Simulation summary

Experiment gives MnCO3 (R-3c) a = 4.776, c = 15.69 Å (calcite structure, powder, 300 K, energy-dispersive XRD).
Q: What does rVV10 give for calcite-type manganese carbonate?
A: The a-axis lattice constant is 4.803 Å and the unit cell dimension c is 15.565 Å.

Experimentally, CaMgSiO4 (Pnma) has a volume of 12.24 Å³/atom (diffraction).
Task: estimate the vdW-DF3-opt2 result for monticellite (calcium magnesium orthosilicate) (space group Pnma, No. 62).
Answer: atomic volume 12 A^3/atom

Task: estimate the r²SCAN+rVV10 result for CeTl2P2S7 (space group P21/c, No. 14).
Answer: magnetic moment 0.1 μ_B/atom

Measurements on Al5Co2 (P63/mmc) find a Debye temperature of 601 K (single crystal, calorimetric, relaxation calorimetry).
Q: What does vdW-DF-cx give for Al5Co2 (space group P63/mmc, No. 194)?
A: The sound velocity, longitudinal is 7.53 km/s, the S-wave velocity VS is 4.46 km/s and the Debye temperature is 616 K.

Task: estimate the BLYP result for orthorhombic terbium manganite.
Answer: highest Γ phonon frequency (with NAC) 634 1/cm

Task: estimate the PBE result for L12 Al3Li.
Answer: formation energy -0.1 eV per atom

When CdP4 (P21/c) is measured, a = 5.27, b = 5.19, c = 7.66 Å (X-ray diffraction, on the paper's own axes).
Task: estimate the r²SCAN0 result for CdP4 (space group P21/c).
Answer: a-axis lattice constant 5.279 Å, unit-cell parameter b 5.159 Å, unit cell dimension c 7.620 Å and lattice angle β 99.13 degrees

When BiSeI (Pnma) is measured, the formation enthalpy is -27.2 kcal/mol, or -0.393 eV/atom (vapour pressure measurement).
Q: What does vdW-DF2 give for BiSeI (space group Pnma)?
A: The formation energy is -0.4 eV per atom.

Q: What does PBE give for Os4CeP12 (space group Im-3, No. 204)?
A: The atomic volume is 16 A^3/atom.

In the lab, In6S7 (P21/m) shows a band gap of 0.93 eV (optical band-edge spectroscopy).
Q: What does PBEsol give for In6S7 (space group P21/m)?
A: The theoretical energy gap is 0.1 eV.

As measured, CeTe3 (Cmcm) has b = 26.02 Å (single crystal, X-ray diffraction, on the paper's own axes).
Task: estimate the r2SCAN result for CeTe3 (cerium tritelluride) (space group Cmcm, No. 63).
Answer: a-axis lattice constant 4.418 Å, unit-cell parameter b 26.576 Å and unit cell dimension c 4.419 Å

When CdEr2S4 (Fd-3m) is measured, the volume is 24.42 Å³/atom (diffraction).
Task: estimate the PBE result for spinel CdEr2S4.
Answer: atomic volume 25 A^3/atom

Task: estimate the r2SCAN result for Heusler InHfPd2.
Answer: atomic volume 18 A^3/atom

In the lab, LiGdF4 (I41/a) shows a bulk modulus of 76 GPa (Birch-Murnaghan fit).
Task: estimate the rev-vdW-DF2 result for scheelite-type lithium gadolinium fluoride.
Answer: bulk modulus B0 79 GPa

Q: What does PBE0 give for Ba3MgNb2O9 (barium magnesium niobate) (space group P-3m1, No. 164)?
A: The formation energy is -3.1 eV per atom.

Measurements on RhTi (phase not stated) find a Debye temperature of 383 K (calorimetric).
Q: What does LDA give for RhTi (space group P4/mmm, No. 123)?
A: The sound velocity, longitudinal is 5.82 km/s, the S-wave velocity VS is 2.52 km/s and the Debye temperature is 351 K.

When CsCl (Pm-3m) is measured, the shear modulus is 9.91 GPa (CsCl type, 293 K, Hill average from single-crystal constants, ultrasonic pulse), the Young's modulus is 25 GPa (cubic, 293 K, polycrystal average from single-crystal data), the Poisson's ratio is 0.27 (cubic, polycrystal, 293 K) and the C44 is 8 GPa (CsCl type, 298 K).
Q: What does r2SCAN give for alpha-CsCl (space group Pm-3m)?
A: The shear modulus of a randomly oriented polycrystal is 10.9 GPa, the effective isotropic Young modulus Y is 27.3 GPa, the isotropic Poisson's ratio is 0.253, the elastic constant C44 is 9.2 GPa and the elastic constant C66 is 9.2 GPa.

Task: estimate the PBE+D3 result for La2O2(SO4) (lanthanum oxysulfate) (space group C2/c, No. 15).
Answer: formation energy -2.8 eV per atom

Task: estimate the revTPSS result for TlTaS3 (space group Pnma).
Answer: formation energy -0.8 eV per atom

Q: What does AM05 give for beta-manganese sulfide (space group F-43m, No. 216)?
A: The ωTO(Γ) is 303 1/cm.

Task: estimate the revPBE+D3 result for C15 Laves phase V2Ta.
Answer: elastic constant C33 289 GPa, elastic constant C44 38.8 GPa and elastic constant C66 38.8 GPa

Q: What does MS2 give for Cr2ZnSe4 (space group Fd-3m, No. 227)?
A: The atomic volume is 21 A^3/atom.

Task: estimate the BLYP result for Au3Tm (space group Pmmn, No. 59).
Answer: formation energy -0.8 eV per atom

In the lab, CdCO3 (R-3c) shows a volume of 11.39 Å³/atom (diffraction).
Task: estimate the HSE06 result for otavite (cadmium carbonate) (space group R-3c, No. 167).
Answer: atomic volume 12 A^3/atom